Computed values

Formula, Space group, Case, Method, Remark, Result, measured
Mo2BC, Cmcm, -, LAK, -, G (polycrystalline average) 187 GPa; effective isotropic Young modulus Y 469 GPa; isotropic transverse contraction ratio 0.253; c11 537 GPa; c12 201 GPa; c13 200 GPa, Young's modulus = 460 GPa (orthorhombic)
KPb₂Cl₅ (potassium lead chloride), P2₁/c, -, BLYP, the highest of several in any direction, wavenumber of the LO mode at the zone centre 211 cm-1, -
Ni₃S₂ (nickel subsulfide), R32, -, HSEsol, -, formation enthalpy -0.47 eV/atom, "formation enthalpy = -203 kJ/mol (trigonal, 298 K)"
YbCl2, Pbca, -, PBE0, -, formation enthalpy -2.52 eV/atom, formation enthalpy = -800 kJ/mol (298 K)
coulsonite (FeV₂O₄), -, -, LDA, -, spin moment at the Fe site 2.76 Bohr magnetons; spin moment at the V site 0.68 Bohr magnetons, "ordered moment = 0.85 μB (spinel, for V)"
CuAl2-type Zr₂Ni, -, -, PBE+D3, -, unit cell dimension a 6.430 Å; c lattice constant 5.146 Å, "a = 6.477, c = 5.241 Å"
SrO₂ (strontium peroxide), I4/mmm, -, r2SCAN0, -, formation enthalpy -2.06 eV/atom, "formation enthalpy = -633.4 kJ/mol, or -2.188 eV/atom (298 K)"
rutile SnO2, P42/mnm, -, LDA, -, bulk modulus K 208 GPa, bulk modulus = 212.3 GPa (rutile)
Ba6Al4(B6O13)(B6O14)(BO3)2, P-1, on the r2SCAN structure, DD-r2SCANH with spin-orbit coupling, -, theoretical smallest valence-to-conduction band separation at the same k-point 8.36 eV, -
colquiriite-type LiSAF, -, -, r2SCAN+D4, -, c33 106 GPa; c44 46.9 GPa; c66 33.1 GPa, -
Cs₂ZnGe₃S₈, P2₁/c, -, rev-vdW-DF2, it relaxed far from the starting structure, unit cell dimension a 7.279 Å; lattice constant b 17.046 Å; c lattice constant 14.992 Å; lattice parameter β 124.78 deg, -
K₂Mg(CO₃)₂ (potassium magnesium carbonate), R-3m, -, revPBE+D3, -, formation enthalpy -1.91 eV/atom, -
orthorhombic iodine, -, -, RPBE, it relaxed far from the starting structure, theoretical band-gap energy 1.22 eV, band gap = 1.3 eV
ZrSe₃ (zirconium triselenide), P2₁/m, -, HSE06+D3, -, theoretical band-gap energy 0.68 eV, "band gap = 1.1 eV (single crystal, 295 K, optical absorption)"
rhombohedral chromium tribromide, -, -, B3LYP, it relaxed far from the starting structure; without LO-TO splitting, highest optical phonon frequency at Γ 298 cm-1, "highest zone-centre phonon = 278 cm⁻¹ (rhombohedral BiI3 type, single crystal, Raman spectroscopy)"
C15 ZrZn₂, -, -, r2SCAN+D3, -, volume per atom 16.2 Å^3/atom, volume = 16.86 Å³/atom (diffraction)
NaI (sodium iodide), Fm-3m, -, r2SCAN0, -, electronic dielectric constant 3.05, electronic permittivity = 2.93
CrSi, P213, on the r2SCAN structure, RPA, -, formation enthalpy -0.20 eV/atom, formation enthalpy = -15 kcal/mol (298 K)
phenacite-type zinc germanate, -, -, r2SCAN+rVV10, -, formation enthalpy -1.77 eV/atom, -
Fe₃Al (triiron aluminide), Fm-3m, -, optB86b-vdW, -, spin moment at the Fe site 2.39 Bohr magnetons, "ordered moment = 1.46 μB (for Fe, Fe II site, average)"
B33 ZrNi, Cmcm, -, PBEsol, -, formation enthalpy -0.48 eV/atom, "formation enthalpy = -101 kJ/mol (298 K, direct synthesis calorimetry)"
Ti₃AlC₂ (titanium aluminum carbide 312), P6₃/mmc, -, optB86b-vdW, -, unit cell dimension a 3.066 Å; c lattice constant 18.562 Å, "a = 3.072 Å (hexagonal MAX phase (312), synchrotron powder XRD)"
VAu2, Cmcm, -, SCAN, -, spin moment at the V site 2.08 Bohr magnetons, -
L12 PdAu₃, -, -, "r2SCAN+rVV10, corrected for spin-orbit coupling", -, formation enthalpy -0.09 eV/atom, "PdAu3 (alloy, Fm-3m): formation enthalpy = -32 kJ/mol (298 K, direct reaction calorimetry)"
claudetite (As2O3), P21/c, on the r2SCAN+rVV10 structure, diffusion Monte Carlo, -, cohesive energy E_coh 4.09 eV/atom, "cohesive energy = 4.1007 eV per atom (claudetite, 0 K)"
NaInO₂ (sodium indate), R-3m, -, optB88-vdW, -, unit cell dimension a 3.268 Å; c lattice constant 16.381 Å, "a = 3.235, c = 16.35 Å (CsCl2I type)"
ferberite (iron tungstate), -, -, PBE+D3, D3 may have made this false, formation enthalpy -1.81 eV/atom, formation enthalpy = -1184 kJ/mol (298 K)
KInSe₂, C2/c, -, rVV10, it relaxed far from the starting structure, volume per atom 32.4 Å^3/atom, volume = 31.17 Å³/atom (diffraction)
mullite-type PbAlO(BO₃), -, -, vdW-DF-cx, -, formation enthalpy -2.42 eV/atom, -
FeB-type MnB, Pnma, -, PBEsol, -, formation enthalpy -0.51 eV/atom, formation enthalpy = -75.31 kJ/mol (298 K)
EuMnO₃ (europium manganite), Pnma, -, vdW-DF2, -, total magnetic moment per atom 0.60 μ_B/atom, -
pyrite FeS2, Pa-3, on the r2SCAN structure, HSE06, -, theoretical band-gap energy 2.23 eV, -